First-principles data

L21 Ni2MnGa, uniaxial strain ∥ [111]: +1.5%, transverse dimensions constant; SevenNet-0 (machine-learned potential); E_strain: 1.878 meV atom⁻¹; stress along the uniaxial loading direction (positive for tension): 3.188 GPa
Cd1 Cu1 O6 Sn2 (R3); MACE-MPA-0 (machine-learned potential) (remark: without LO-TO splitting); highest Γ-point phonon frequency: 552 cm-1
Ag2 Co1 Cu2 (R3m); MACE-MPA-0 (machine-learned potential); Hill shear modulus: 40.84 GPa; aggregate Young's modulus Y (VRH): 109.7 GPa; elastic constant C11: 198.8 GPa; elastic constant C12: 100.0 GPa; elastic constant C13: 67.87 GPa; elastic constant C33: 187.6 GPa
ZnSc2O4 (Fd-3m); DFT (PBE); mean atomic volume: 12.2 Å3/atom
Ti2Ru3RhAl2 (P4/mmm); r2SCAN meta-GGA; theoretical band gap E_g: 0.00 eV
Cu6 Se8 Ta1 V1 (P-4m2); MACE-MPA-0 (machine-learned potential); mean atomic volume: 23.1 Å3/atom
S6 Sn2 Zr1, two-dimensional (2D) nanosheet, same cell size and shape as Sn2GeS6; HSE06 hybrid DFT; theoretical band gap E_g: 1.80 eV
Gd1 Na1 O2 (I41/amd), under biaxial strain of +2% in the (001) plane; PET-OMat-S (machine-learned potential); mean atomic volume: 14.7 Å3/atom; vs expt.: unstrained Gd1 Na1 O2 (I41/amd): volume 14.28 Å³/atom (diffraction)
Ge2 Pd1 Pt5 Si1 (Amm2); r2SCAN+rVV10; DOS within ~0.2 eV of E_F: 0.214 states/eV per atom
L10 NiFe, under biaxial strain of +1.2% in the (001) plane; DFT (PBEsol); theoretical band gap E_g: 0.00 eV
germanium dioxide (P6422); DFT (PBE); formation energy per atom: -1.48 eV per atom; vs expt.: GeO2 (hexagonal, α-quartz type, P3121): formation enthalpy -132.3 kcal/mol, or -1.912 eV/atom (298 K)
Cd2SeTe (R-3m); DFT (PBE); mean atomic volume: 26.4 Å3/atom
Re1 S6 Sr2 V1 (Fm-3m); DFT (PBEsol); elastic constant C44: 33.21 GPa
Ga1 In1 P2 (P3m1), ordered P3m1 structure with 12% unlike-atom pairs; PBE+D3; theoretical band gap E_g: 0.49 eV; vs expt.: Ga1 In1 P2 (phase not stated): band gap 1.86 eV (lattice-matched to GaAs; varies with ordering)
B2 TiPt (Pm-3m), at 3 GPa; PW91+SOC; mean atomic volume: 15.8 Å3/atom; vs expt.: TiPt (Pm-3m) at ambient pressure: volume 16.26 Å³/atom (diffraction)
Au1 In1 O1 (Cmme); rSCAN (remark: doubtful: it includes the strain energy of another functional's geometry); formation energy per atom: -0.36 eV per atom